Pb<sub>4</sub>C<sub>3</sub>Ge (P3m1) by rev-vdW-DF2 → theoretical density 8.860 g/cm^3, ⟨d<sub>NN</sub>⟩ 2.374 angstrom, unit cell dimension a 3.887 angstrom, unit-cell edge length c 13.43 angstrom, average Pb-site bond length (first coordination sphere) 2.348 angstrom
RhCoAl<sub>2</sub> (P4/mmm) by RPBE → DOS near E<sub>F</sub> (about ±0.2 eV) 0.395 states/eV per atom, average electron speed at the Fermi level 3.636 10⁵ m/s
IrPtS<sub>2</sub>Te<sub>2</sub> (Cm), (001)-plane biaxial strain: -0.75% by PBE+D3(BJ) → DOS near E<sub>F</sub> (about ±0.2 eV) 0.280 states/eV per atom, strain energy 0.893 meV per atom, average in-plane normal stress (+ tensile, − compressive) -0.958 GPa
Pb<sub>2</sub>ZrTiO<sub>6</sub> (I4/m), (001)-plane biaxial strain: -1.2% by MACE-MPA-0 (machine-learned potential) → V/N 13.4 A^3/atom
beta-cristobalite SiO<sub>2</sub> (I-42d), (001)-plane biaxial strain: -0.5% by GW (G0W0@PBE) → calculated minimum direct band gap 8.872 eV [experimental value: unstrained SiO2 (P42/mnm): optical gap 8.75 eV (single crystal, 290 K, optical absorption threshold)]
Al<sub>4</sub>P<sub>3</sub>As (Amm2) by DFT-LDA → enthalpy of formation -0.57 eV atom⁻¹
Zr<sub>2</sub>GeSiO<sub>8</sub> (I-4), (100)-plane biaxial strain: +2% by DFT (PBEsol) → calculated VBM–CBM gap 3.76 eV
Sr<sub>2</sub>BN<sub>2</sub>I (R-3m) by BLYP (remark: doubtful) → hole eff. mass (directional harmonic avg.) 3.710 m₀
ScCrFeCoO<sub>6</sub> (R3), applied [1-100]–[0001] shear of +1.5% by HSE06 hybrid DFT → net magnetization 0.80 μ_B/atom
Fe<sub>2</sub>RhPt<sub>3</sub>Ni<sub>2</sub> (Cmmm) by DFT (PBEsol) → enthalpy of formation -0.15 eV atom⁻¹
PAsO4 (Pnma), -2.4% biaxial strain in the (001) plane by HSE06@PBE → calculated minimum direct band gap 6.304 eV
HfTi<sub>5</sub>C<sub>3</sub>N<sub>3</sub> (Cm) by SCAN (remark: doubtful: it includes the strain energy of another functional's geometry) → enthalpy of formation -1.54 eV atom⁻¹